DFT results

PET-MAD-S 1.6 (machine-learned potential) run on wurtzite GaAs (space group P63mc), -2.25% uniaxial strain along [11-20] (remark: without LO-TO splitting) finished: ω_max(Γ) = 267 cm^-1 [observed: GaAs (P63mc): highest zone-centre phonon = 267 cm⁻¹ (nanostructure, Raman scattering at room temperature)]
DFT-r2SCAN run on delta-tungsten mononitride (space group P-6m2), -1.5% biaxial strain in the (0001) plane finished: density of electronic states g(E) within roughly 0.2 eV on either side of the Fermi level = 0.482 states/eV per atom, average Fermi velocity = 7.530 10⁵ m/s, strain energy E_s = 8.350 meV/atom, direction-averaged in-plane stress σ_ip (positive for tension) = -9.912 GPa
DFT-PBEsol run on Au2Cu (space group P63/mmc) finished: atomic volume = 15.3 Å3/atom
PET-MAD-S 1.6 (machine-learned potential) run on intermetallic Ru9Pt (space group P-6m2) finished: C44 = 117.8 GPa, ν (Hill average) = 0.275, longitudinal sound velocity v_l (polycrystalline) = 5.818 km/s, isotropic aggregate V_S = 3.242 km/s, Debye characteristic temperature from elastic data = 449.1 K
DFT-PBE run on ordered Hf0.5Zr0.5Sn2S6, sheet finished: CBM depth below vacuum = 5.66 eV
rVV10 run on VSnSe4 (vanadium tin selenide) (space group P2/m), -3% uniaxial strain along [010] finished: longest V–neighbour distance in the first coordination sphere = 2.540 Å, mean lateral strain ε_lat = 1.065 %
PBE+U run on Sr4V6WO16 (strontium vanadium tungsten oxide) (space group I-43m) finished: magnetization M = 0.44 μB/atom
PBE+D3(BJ) run on MoSTe (space group P-3m1), +0.8% biaxial strain in the (0001) plane (remark: doubtful: the gap is so narrow that the bands may be crossed or inverted) finished: calculated electronic band gap = 0.02 eV
DFT-PBEsol run on GeBiInTe4, sheet finished: mean NN distance = 2.929 Å, height difference Δz between the highest and lowest atoms = 10.72 Å, lattice parameter a = 4.231 Å, average of the 6 shortest interatomic distances from the In site = 2.985 Å
HSEsol run on InGaN2 (space group P3m1), on the lattice of InAlN2 finished: calculated smallest valence-to-conduction band gap at the same k-point = 1.541 eV [observed: In0.5Ga0.5N (alloy, wurtzite, P63mc): band gap = 1.75 eV (film, 295 K, optical absorption)]
DFT-PBEsol run on ordered Hf0.5Zr0.5O2 (space group P-4m2), +1.5% biaxial strain in the (001) plane (remark: doubtful) finished: static dielectric constant = 153.3 [observed: Hf0.5Zr0.5O2 (ferroelectric orthorhombic, Pca21): static permittivity = 40 (film, 10 nm, C-V measurement)]
MACE-MPA-0 (machine-learned potential) run on CaPd2P2 (calcium palladium phosphide) (space group I4/mmm) finished: atomic volume = 17.0 Å3/atom